1. Au2ZrSr (P4/mmm, tetragonal): HSE volume 23.7 Å³/atom
2. CdB2SiO6 (R-3, rhombohedral): r²SCAN+rVV10 me* 0.56 m₀
3. Ti3NbN4 (Pmmm, orthorhombic): HISS density of electronic states g(E) within roughly 0.2 eV on either side of the Fermi level 0.323 states/eV per atom
4. Cs2SnCl2I2 (I4/mmm), +0.8% biaxial strain in the (100) plane: r²SCAN strain energy 0.554 meV per atom, average of the two in-plane principal stresses (tension taken as positive) 0.253 GPa
5. AlYMgSi2 (P3m1, trigonal): PET-OMat-S (machine-learned potential) (remark: without LO-TO splitting) maximum zone-center phonon frequency (no LO-TO splitting) 351 cm⁻¹
6. CsRbSrS2O8 (R3m): r²SCAN me* 0.48 m₀
7. TlMgCl3 (Pm-3m, cubic): HSE computed minimum direct band gap 5.418 eV
8. BaGeAs2O8 (C2/m, monoclinic): GGA-PBEsol formation enthalpy -1.78 eV atom⁻¹
9. YInSc2B2N6 (Cm): GGA-PBEsol (remark: doubtful) me* 0.56 m₀
10. Co3Ni (Pm-3m, cubic): PET-OMat-S (machine-learned potential) min. optical phonon freq. at Γ (imag. as negative) 175.3 cm⁻¹
11. ordered ZnS0.75Se0.25 (Pmm2, orthorhombic): r²SCAN+D4 εs 8.7
12. AuPt2Y2Ca (I4mm, tetragonal): GGA-PBEsol density of electronic states g(E) within roughly 0.4 eV on either side of the Fermi level 0.549 states/eV per atom
13. ordered LiIn0.5Ga0.5Se2 (I-4, tetragonal): HSE me* 0.25 m₀
14. ordered Au2Sn0.5Si0.5S3 (Cm, monoclinic): GGA-PBEsol bulk modulus K 12 GPa
15. GaSbTa2O8 (P2, monoclinic): GGA-PBEsol average ε∞ 6.219, n∞ (orientational average) 2.494
16. AlS (P6_3/mmc, hexagonal), lattice parameters set to GaS values: DFT-LDA min. optical phonon freq. at Γ (imag. as negative) 37.69 cm⁻¹
17. zincblende BP, (110) in-plane biaxial strain of -2%: PET-OMat-S (machine-learned potential) mean phonon thermal conductivity κph at a temperature of 300 K 503.0 W/m·K, average lattice thermal conductivity of the isotopically pure crystal at 300 K 569.0 W/m·K; vs expt.: unstrained BP (zincblende, F-43m): thermal conductivity = 4.6 W/(cm K)
18. hexagonal close-packed Ti, +1.5% biaxial strain in (10-10), no Poisson relaxation: optB86b-vdW computed bandgap energy 0.00 eV; vs expt.: unstrained Ti (P63/mmc): band gap = 0 eV (a metal, no gap)
19. Hg2MgSe3 (Cmc2_1, orthorhombic): r²SCAN directionally averaged hole effective mass (harmonic mean) 0.229 m₀, largest normal-mode wavenumber at the simulation cell's Brillouin-zone center 279.5 cm⁻¹
20. ordered Zn0.25Cd0.75S0.5Te0.5 (Fmm2, orthorhombic): HSE computed bandgap energy 1.40 eV
21. GaCo4Fe3 (P4/mmm, tetragonal): r²SCAN net magnetization 1.87 μB per atom
22. SrCaNCl (R3m): GGA-PBEsol arithmetic mean of the Voigt and Reuss shear moduli 35.70 GPa, Hill Young's modulus EH 88.89 GPa, elastic stiffness c11 113.9 GPa, elastic stiffness c12 35.34 GPa, elastic stiffness c13 30.55 GPa
23. Cd5HgS4Te2 (P1): GGA-PBEsol formation enthalpy -0.47 eV atom⁻¹
24. Mg2Zn2S3Se (P3m1), +2% uniaxial strain along [11-20]: GGA-PBEsol εs 8.3
25. AlZnAgTi (F-43m, cubic): GGA-PBEsol elastic stiffness c44 64.40 GPa, intraband plasma frequency ωp (isotropic average) 3.452 eV, direction-averaged ρλ 16.21 10⁻¹⁶ Ω m², νH 0.384
26. SnCd2S2Te (P3m1, trigonal), lattice parameters set to Pb2SnS2Te values: HSE computed bandgap energy 0.50 eV
27. K2CdBr4 (C2/m): PBEsol+D3 computed bandgap energy 2.68 eV
28. TaWTiC3 (Imm2, orthorhombic): r²SCAN volume 10.5 Å³/atom
29. ZnRhMg4 (P4/mmm, tetragonal): GGA-PBEsol min. optical phonon freq. at Γ (imag. as negative) 66.51 cm⁻¹
30. GaBAl4N6 (Cm, monoclinic): HSE (remark: doubtful: it includes the strain energy of another functional's geometry) formation energy referenced to the Imm2 phases of GaAl2N3 and BAl2N3 27.68 meV per atom
31. RbKZnSn (P21/m), +3.6% biaxial strain in the (001) plane, other dimensions held: HSE average nearest-neighbor distance 3.238 Å, shortest Rb–neighbor distance in the first coordination shell 3.882 Å, maximum distance from Rb to its first-shell neighbors 4.758 Å
32. Cu2Ca3 (Immm, orthorhombic): HISS (remark: doubtful: it relaxed to a cell whose proportions differ from the given one's by over 8%) volume 29.3 Å³/atom